Calculated properties

r²SCAN run on tetragonal Co6ZnGeC2 (space group No. 123), +0.8% biaxial strain in the (001) plane finished: volume = 10 A^3/atom
PET-OMat-S (machine-learned potential) run on monoclinic Pb7SeTe6 (space group No. 12) (remark: without LO-TO splitting) finished: highest-frequency Γ mode without LO–TO splitting = 112 cm^-1
PBE+U run on Mn5Tl3O14 (space group P31m) finished: highest spin magnetic moment among all atomic sites = 3.000 Bohr magnetons
GGA-PBE run on trigonal Zn2SeTe (space group No. 156) finished: theoretical smallest direct gap = 0.570 eV [observed: ZnSe0.5Te0.5 (alloy, F-43m): band gap = 2.12 eV]
PET-OMAD-S+D3(BJ) (machine-learned potential) run on rhombohedral ZrSn3S8 (space group No. 166), -1.5% biaxial strain in the (0001) plane finished: volume = 21 A^3/atom
DFT-LDA run on cubic cadmium selenide (space group No. 225) finished: compression modulus = 79 GPa [observed: bulk modulus = 74 GPa (6-coordinate, high-pressure phase)]
GGA-PBEsol run on monoclinic Sc4In3AlN8 (space group No. 6) finished: CBM effective mass = 0.42 mₑ
GGA-PBE run on W4S7Se (space group P3m1), at 0.5 GPa finished: CBM effective mass = 0.53 mₑ
GGA-PBEsol run on MoVS4, isolated sheet, +2% uniaxial strain in its plane, at right angles to a shortest lattice vector, other dimensions held finished: electronic DOS in a window of about ±0.2 eV centered on the Fermi energy = 0.515 states/eV per atom, strain energy per atom = 3.869 meV atom⁻¹, uniaxial membrane stress (negative in compression) = 2.273 N/m
PET-OMat-S (machine-learned potential) run on NiAs-type nickel(II) sulfide (remark: without LO-TO splitting) finished: highest-frequency Γ mode without LO–TO splitting = 256 cm^-1 [observed: NiS (R3m): highest zone-centre phonon = 370 cm⁻¹ (Raman)]
GGA-PBEsol run on tetragonal GeSi2C3 (space group No. 119) finished: enthalpy of formation = -0.1 eV atom⁻¹
PBE+D3(BJ) run on rhombohedral LiYPCl (space group No. 160), +0.75% biaxial strain in the (0001) plane finished: directional harmonic mean hole mass ⟨1/m_h*⟩⁻¹ = 1.750 mₑ, strain energy per atom = 0.623 meV atom⁻¹, mean biaxial stress (tension positive) = 0.829 GPa